Computed values

[PW91] TiGeSi, film with its surfaces parallel to the (010) planes, ~8 Å thick, indexed on the ordered crystal's axes, outermost Ge replaced by Ta: calculated band gap = 0.0 eV
[DFT-r2SCAN] PtAuSn8 (space group C222), (010) surface, 17.6 Å film: surface energy = 0.4 J/m2
[DFT-PBE] ordered Mg0.75Zn0.25O(11-20) surface (space group R-3m, #166), 6.0 Å thick film: electron affinity = 3.4 eV
[DFT-PBEsol] Bi2AuAgBa2(11-20) surface (space group P-6m2, #187), 5.0 Å thick film: electron affinity = 2.4 eV
[DFT-PBEsol] ordered Ba0.5Sr0.5HfO3(100) surface (space group I-42m, #121), 5.8 Å thick film: ionization energy = 5.0 eV
[PET-OMat-S (machine-learned potential)] SnHfO4(010) surface (space group Cmmm, #65), 3.4 Å thick film: surface energy = 1.9 J/m2
[DFT-PBE] L10 ZnPd (space group P4/mmm, #123): formation energy = -0.6 eV/atom
[Stillinger-Weber (force field)] ordered Hg0.5Zn0.5Se0.5S0.5 (space group P3m1, #156): elastic constant C44 = 25.21 GPa, Poisson's ratio (Hill average) = 0.335, longitudinal speed of sound in a polycrystal = 3.942 km/s, transverse speed of sound in a polycrystal = 1.965 km/s, elastic Debye temperature = 228.3 K
[DFT-r2SCAN] ZrVB4 (space group Immm) (remark: doubtful: it includes the strain energy of another functional's geometry): energy of mixing from ZrB2 and VB2 in the P6/mmm structure = 108.7 meV/atom
[DFT-PBE] SnPb2S2Se (space group P3m1, #156), biaxially strained by +1% in the (0001) plane: lattice constant a = 4.303 Å, lattice constant c = 10.34 Å
[DFT-PBEsol] ScSb3Se2Te4, neutral Te on the Se site (3-fold site) in a sheet, 20-site supercell, all Δμ = 0 relative to the elemental phases (remark: doubtful: it includes the strain energy of another functional's geometry): formation energy = 0.5 eV
[DFT (LDA)] NiCoSi2(010) surface (space group Pmc21, #26), 5.8 Å thick film (remark: doubtful: it includes the strain energy of another functional's geometry): surface energy = 3.7 J/m2
[DFT-PBEsol] orthorhombic NiGe (space group Pnma), (100) surface, 8.1 Å film: work function = 4.7 eV
[HSEsol] tellurium(0001) surface (space group P3121, #152), 8.0 Å thick film: work function = 4.9 eV; vs experiment: Te (P3121): work function 4.95 eV
[SevenNet-0 (machine-learned potential)] ordered In0.5Ga0.5S (space group P-6m2, #187), Sn on the Ga site, 1 out of 8 (remark: doubtful: it includes the strain energy of another functional's geometry): substitution energy = 0.5 eV
[DFT-r2SCAN] RuNiSi (space group P-62m), (10-10) surface, 5.8 Å film: mean distance to the nearest neighbour = 2.382 Å, distance between the film's outermost nuclei = 4.203 Å, shortest distance between two atoms = 2.316 Å
[DFT-r2SCAN] FeTiO3 (space group R32, #155): net magnetic moment = 0.8 μB/atom
[DFT-PBE] Hf3SrBa2O9 (space group Cmmm, #65), F on the O site (site 4 of 4), 1 out of 18: lattice constant a = 5.932 Å, lattice constant b = 17.77 Å, lattice constant c = 4.201 Å, mean distance from the doped site to its 2 nearest neighbours = 2.260 Å, change in volume per atom = 0.536 %
[RPBE] NbTa2N3, film with its surfaces parallel to the (10-10) planes, ~14 Å thick, indexed on the ordered crystal's axes, outermost N replaced by P: work function = 4.8 eV
[HSE06@PBE] silica(100) surface (space group P21, #4), 13.1 Å thick film: calculated band gap = 3.7 eV; vs experiment: bulk SiO2 (amorphous): band gap 8.9 eV (approximate)
[r2SCAN+D3(BJ)-ATM] RbCs5Cl6 (space group P-3m1, #164), neutral Cl vacancy (site 1 of 3), supercell of 36 atoms (remark: doubtful): net spin moment of the cell = 1 μB
[HSE06@PBE] ordered Mg0.5Zn0.5Cl2 (space group C2/m, #12), two-dimensional (2D) nanosheet, 2-layer-thick film: calculated band gap = 6.0 eV
[PBE+D3(BJ)] Sn4VS10 (space group C2/m, #12), two-dimensional (2D) nanosheet, 1 monolayer: net magnetic moment = 0.1 μB/atom
[DFT-PBE] AlBAs2(11-20) surface (space group R3m, #160), 7.4 Å thick film: ionization energy = 5.1 eV
[MACE-MPA-0 (machine-learned potential)] Nb2VCN2 (space group P-6m2, #187), Mo on the vanadium site, 1 out of 4: substitution energy = 0.7 eV
[MS2] Ca2PbO4 (space group Pbam): calculated smallest direct gap = 1.945 eV
[PBE+D4] In2B4N3P3 (space group Cm) (remark: doubtful: it includes the strain energy of another functional's geometry): formation energy = -0.1 eV/atom
[rev-vdW-DF2] O1-nickel dioxide: lattice constant a = 2.812 Å, lattice constant c = 4.312 Å, density = 5.101 g/cm³, mean distance to the nearest neighbour = 1.877 Å, mean distance from Ni to its 6 nearest neighbours = 1.877 Å
[DFT-r2SCAN] ordered Ge0.25Sn0.75O2 (space group Immm, #71): calculated band gap = 1.2 eV
[DFT-PBEsol] lithium orthovanadate (space group Pmn21, #31), neutral Li vacancy (site 1 of 2), supercell of 32 atoms: mean outward shift of the defect site's first shell of neighbours = 0.159 Å, largest shift of a host atom = 0.275 Å
[PET-OMat-S (machine-learned potential)] ordered Sc0.5In0.5N(010) surface (space group C2/m, #12), 8.1 Å thick film: surface energy = 2.0 J/m2
[SCAN] ordered Ga0.2Al0.8P (space group R3m, #160) (remark: doubtful: it includes the strain energy of another functional's geometry): formation energy = -0.7 eV/atom